Calculated properties

ordered Sc0.5In0.5N (R-3m, no. 166); DFT-PBEsol; elastic constant C13 101.8 GPa; elastic constant C33 358.8 GPa; elastic constant C44 85.78 GPa; Poisson's ratio (Hill) 0.263; polycrystalline longitudinal sound velocity 7.220 km s⁻¹; polycrystalline shear wave velocity 4.095 km s⁻¹
ScLa2AlO6 (R3, no. 146); DFT-PBE; elastic constant C13 60.62 GPa; elastic constant C33 193.0 GPa; elastic constant C44 31.96 GPa; Poisson's ratio (Hill) 0.326; polycrystalline longitudinal sound velocity 5.863 km s⁻¹; polycrystalline shear wave velocity 2.980 km s⁻¹
selenium (Se) (P3_121, no. 152); DFT-PBE (remark: doubtful: it relaxed to a cell whose proportions differ from the given one's by over 8%); elastic constant C13 9.25 GPa; elastic constant C33 70.64 GPa; elastic constant C44 11.78 GPa; Poisson's ratio (Hill) 0.224; polycrystalline longitudinal sound velocity 2.018 km s⁻¹; polycrystalline shear wave velocity 1.203 km s⁻¹; vs experiment: C13 26.2 GPa (hexagonal, single crystal, 300 K), C33 83.6 GPa (single crystal), C44 18.3 GPa (single crystal), Poisson's ratio 0.27 (from measured elastic constants, ultrasonic), longitudinal speed of sound 3350 m/s (293 K); Se (amorphous): transverse speed of sound 0.96 km/s (290 K)
TlSbO2 (P4mm); PBE+D3(BJ); elastic constant C13 17.78 GPa; elastic constant C33 31.31 GPa; elastic constant C44 22.83 GPa; Poisson's ratio (Hill) 0.238
ordered AlAs0.5Sb0.5 (P-4m2, no. 115); DFT-PBEsol; elastic constant C13 46.39 GPa; elastic constant C33 91.84 GPa; elastic constant C44 42.20 GPa; Poisson's ratio (Hill) 0.272; Vickers hardness (empirical model) 5.010 GPa; polycrystalline longitudinal sound velocity 5.145 km s⁻¹
Tl3ClBr2 (P-6m2); DFT-PBE; elastic constant C13 13.70 GPa; elastic constant C33 30.85 GPa; elastic constant C44 8.11 GPa; Poisson's ratio (Hill) 0.352; polycrystalline longitudinal sound velocity 1.991 km s⁻¹; polycrystalline shear wave velocity 0.951 km s⁻¹
ordered AgTa0.5Nb0.5O3 (P4/m, no. 83); DFT-PBE; elastic constant C13 89.71 GPa; elastic constant C33 410.6 GPa; elastic constant C44 56.49 GPa; Poisson's ratio (Hill) 0.285; polycrystalline longitudinal sound velocity 5.967 km s⁻¹; polycrystalline shear wave velocity 3.270 km s⁻¹
Cd6S5Se (P3m1); DFT (LDA); elastic constant C13 48.69 GPa; elastic constant C33 101.9 GPa; elastic constant C44 15.36 GPa; Poisson's ratio (Hill) 0.375; polycrystalline longitudinal sound velocity 4.191 km s⁻¹; polycrystalline shear wave velocity 1.876 km s⁻¹